First-principles data

Compound  Space group  Method  Volume [Å³/atom]  experimental value
NaSnN  P63mc  SevenNet-0 (machine-learned potential)  18  volume 17.44 Å³/atom (220 K, diffraction)